{"compound": "ordered Cs1.5Rb0.5AuP", "space_group": "Pm", "method": "r2SCAN", "lattice constant a [Å]": 6.508, "lattice constant b [Å]": 6.660, "lattice constant c [Å]": 6.746}
{"compound": "Ti2Sn3S6Se4", "space_group": "P3m1", "system": "arsenic on the selenium site (site 1 of 4), 1/12 substitution", "method": "HSE06+D3(BJ)", "calculated widest gap near the Fermi level [eV]": 0.236, "calculated gap between filled and empty levels [eV]": 0.000}
{"compound": "Ta3TeI7", "space_group": "P63mc", "system": "2D form, layer count 1", "method": "r²SCAN+D3(BJ)+SOC", "remark": "doubtful", "ionization energy [eV]": 5.3}
{"compound": "(110) Sc4ZrRh surface", "space_group": "C2/m", "system": "t_film = 9.4 Å", "method": "PBEsol", "density of states within about 0.2 eV of the Fermi level [states/eV per atom]": 1.233}
{"compound": "(100) melilite-type Be2Y2SiO7 surface", "system": "t_film = 7.3 Å", "method": "PBEsol", "calculated band gap [eV]": 4.2}
{"compound": "body-centered cubic Mo", "system": "substitutional palladium, 1/32 substitution", "method": "OFR2", "remark": "doubtful: it includes the strain energy of another functional's geometry", "substitution energy [eV]": 0.8}
{"compound": "(001) Ag3Te2 surface", "space_group": "P-421m", "system": "t_film = 5.1 Å", "method": "r2SCAN", "work function [eV]": 5.3}
{"compound": "Ta5Nb2C7", "space_group": "R-3m", "system": "chlorine on the carbon site (site 3 of 4), dopant: Cl, 4.76%", "method": "r²SCAN+SOC", "density of states within about 0.4 eV of the Fermi level [states/eV per atom]": 0.313}
{"compound": "K4MnBr6", "space_group": "R-3c", "method": "r²SCAN+rVV10", "largest spin moment on one atom [μB]": 4.616}
{"compound": "(110) TaIr8 surface", "space_group": "I4/mmm", "system": "t_film = 11.6 Å", "method": "PBEsol", "surface energy [J/m2]": 3.2}
{"compound": "fergusonite YNbO4", "space_group": "C2/c", "system": "As substituting for Nb, 1 in 4", "method": "PBEsol", "calculated widest gap near the Fermi level [eV]": 3.904, "calculated gap between filled and empty levels [eV]": 3.904, "expt.": "undoped YNbO4 (monoclinic fergusonite, C2/c): band gap 4.55 eV (powder, UV-vis diffuse reflectance)"}
{"compound": "(11-20) ScVB4 surface", "space_group": "P6/mmm", "system": "t_film = 7.6 Å", "method": "PBEsol", "surface energy [J/m2]": 3.6}
{"compound": "BaSI", "space_group": "C2/m", "system": "(010) surface, 6.4 Å film", "method": "r²SCAN+D4+SOC", "remark": "doubtful: it includes the strain energy of another functional's geometry", "surface energy [J/m2]": 0.3}
{"compound": "ordered Cd0.6Zn0.4S0.4Te0.6", "space_group": "Imm2", "method": "r2SCAN", "volume [Å³/atom]": 28}
{"compound": "Hf2Zr7", "space_group": "P-62m", "system": "titanium on the hafnium site, 1/6 substitution", "method": "HSE06", "substitution energy [eV]": 0.1}
{"compound": "FePd9Sn2", "space_group": "P4/mmm", "system": "neutral Pd-on-Sn antisite, 24-atom cell", "method": "PBEsol", "density of states within about 0.4 eV of the Fermi level [states/eV per atom]": 0.820, "spin polarisation near the Fermi level [%]": -11.53, "net spin moment of the cell [μB]": 8.65, "largest spin moment on one atom [μB]": 3.358}